Calculated properties

- Li₄Ni₃Sn₃Nb₂O₁₆ [Cm, no. 8]: r²SCAN+U bulk modulus B_0 135 GPa
- La₃Ge₂Si₂ [Immm, no. 71]: r2SCAN meta-GGA magnetization M 0.0 μB/atom
- CaZrGeO5 [P-1]: r2SCAN meta-GGA bulk modulus B_0 111 GPa
- iron cobalt silicide Fe₆CoSi [R3̄m, no. 166]: r2SCAN meta-GGA maximum on-site magnetic moment 2.84 μB, spontaneous magnetization 2.16 T, absolute value of the spin polarization at E_F 20 %, ferromagnetic stabilization energy relative to the lowest competing magnetic order 157 meV per magnetic atom
- lanthanum nickel arsenide La₃Ni₄As₄ [Immm, no. 71]: the RPA on the bulk modulus (on r²SCAN's orbitals) bulk modulus K calculated within the RPA 112.1 GPa
- Cs2MoF6 [P-3m1]: r²SCAN+U ΔH_f -3.0 eV per atom
- FeCo8 [I4/mmm]: PBEsol+DMFT at 600 K with a fixed double counting magnetic-ion character at the poorer band edge in DMFT, set to 0 if gapless or if a wide band determines the gap 0.00 %, average long-lived magnetic moment of the Fe atoms from DMFT 1.94 μB
- cadmium manganese telluride CdMnTe₂ [R3m, no. 160]: derived from the RPA on the spins' coupling (on r²SCAN+U's orbitals) E_FM − E_AFM for the lowest antiparallel configuration (RPA) 23 meV per magnetic atom
- intermetallic ReCoBe [Imma, no. 74]: r2SCAN meta-GGA magnetization M 0.3 μB/atom
- Ba2Ir3O8 [P-1]: r2SCAN meta-GGA D_calc 8.24 g/cc, atomisation energy per atom 5.27 eV per atom
- arsenic selenide [C2/m, no. 12]: r²SCAN+rVV10 ΔH_f -0.1 eV per atom; vs experiment: As2Se3 (phase not stated): formation enthalpy -102.6 kJ/mol
- Ce3Rh2Ga2 [Pbcm]: r2SCAN meta-GGA ΔH_f -0.8 eV per atom
- magnesium titanium oxide MgTi₂O₄ [R3m, no. 160], (0001) surface: r2SCAN meta-GGA surface formation energy 1.5 J/m²
- wurtsalt ZnZrN₂ [P3m1, no. 156]: r2SCAN meta-GGA magnetization M 0.0 μB/atom
- strontium ruthenium oxide SrRu₂O₆ [P3̄1m, no. 162]: r2SCAN meta-GGA mean atomic volume 14 A^3/atom
- intermetallic Fe₄Pt(118) slab [I4/mmm, no. 139]: r2SCAN meta-GGA surface formation energy 2.4 J/m²
- ZrNbGa [I4/mmm], (001) surface: r2SCAN meta-GGA vacuum work function 3.2 eV
- Ga2GeO5 [P21/c]: HSE06 hybrid DFT theoretical bandgap energy 4.5 eV
- FeTiSbO6 [P42nm], (110) surface: r²SCAN+U surface formation energy 1.0 J/m²
- intermetallic Ca₂Sc₂FeAl₃ [P4/mmm, no. 123]: r2SCAN meta-GGA D_calc 2.93 g/cc, formation energy ΔE_cp relative to the most competing phases 227 meV per atom, atomisation energy per atom 3.58 eV per atom, electronic DOS g(E_F) 0.60 per eV per atom
- TlPt2S3 [P-3m1]: DD-r²SCANH with spin-orbit coupling theoretical bandgap energy 1.4 eV
- chalcopyrite zinc silicon arsenide [I4̄2d, no. 122]: HSE06 hybrid DFT theoretical bandgap energy 1.8 eV; vs experiment: band gap 1.7 eV (chalcopyrite, 300 K, direct)
- pilsenite (Bi₄Te₃) [R3̄m, no. 166]: optB88-vdW magnetization M 0.0 μB/atom
- Th6Mn23-type Lu₆Fe₂₃ [Fm3̄m, no. 225]: r²SCAN+DMFT at 600 K with a fixed double counting, paramagnetic DMFT-calculated electronic gap of the paramagnet 0.0 eV, largest single-axis instantaneous local moment from dynamical mean-field theory 2.35 μB, max. long-lived local moment m_z (DMFT, PM phase) 1.81 μB
- scandium iron silicide ScFe₂Si₂ [Pbcm, no. 57]: r2SCAN meta-GGA mean atomic volume 13 A^3/atom; vs experiment: volume 13.44 Å³/atom (diffraction)
- SnSb₂Te₃ [P3m1, no. 156]: r²SCAN+rVV10 bulk modulus B_0 37 GPa
- antifluorite lithium sulfide [Fm3̄m, no. 225]: the relaxation of a second structure type (r²SCAN) DFT energy gap shift ΔE_g on conversion to the rutile-type polymorph -0.71 eV, ΔV/V_initial (initial phase → rutile phase) 18.0 %
- potassium chlorite [Cmcm, no. 63]: HSE06 hybrid DFT theoretical bandgap energy 4.0 eV
- sodium gallium phosphide NaGaP [P3̄m1, no. 164]: r2SCAN meta-GGA elastic shear modulus 16 GPa, Young's modulus 40 GPa
- In₂Te₂S(112̄6) slab [R3m, no. 160]: r²SCAN+rVV10 surface formation energy 0.3 J/m²
- CsCl-type CaHg [Pm3̄m, no. 221]: revTPSS ΔH_f -0.6 eV per atom; vs experiment: formation enthalpy -114 kJ/mol (298 K, Knudsen effusion mass spectrometry)
- La₃SbN₂(111) slab [Pmmn, no. 59]: r²SCAN+rVV10 surface formation energy 0.9 J/m²